[Stillinger-Weber (force field)] ZnTe in F-43m (remark: without LO-TO splitting): top optical phonon = 280 cm⁻¹ [experiment: highest zone-centre phonon = 176.8 cm⁻¹ (inelastic neutron scattering at room temperature)]
[GGA-PBEsol] thortveitite-type Cd2As2O7 in C2/m, -1.2% uniaxial strain along [001]: energy relative to the unstrained cell = 0.448 meV/atom, uniaxial stress, positive in tension = -0.762 GPa
[GGA-PBEsol] indium gallium aluminum antimonide (In3Ga2AlSb6) in C2 (remark: without LO-TO splitting): top optical phonon = 292 cm⁻¹
[GGA-PBEsol] ordered KAgSe0.5Te0.5 in P4mm, (001) plane strained biaxially by +2%: strain normal to the (001) plane = -1.906 %